WS2 (P63/mmc) by GFN1-xTB (tight binding) → mean atomic volume 17.1 A^3/atom [experiment: volume 17.68 Å³/atom (diffraction)]
KGe₃P₃ (Pmc2₁), +2.4% (001) biaxial strain by PET-MAD-S 1.6+D3(BJ) (machine-learned potential) → mean atomic volume 25.8 A^3/atom